Simulation summary

Crystal, Symmetry, System, Method, V/N [Å^3/atom], experimental value
titania, "P3_221, #154", biaxially strained by -0.8% in the (0001) plane, LAK, 20.0, "unstrained TiO2 (P42/mnm): volume = 10.39 Å³/atom (300 K, diffraction)"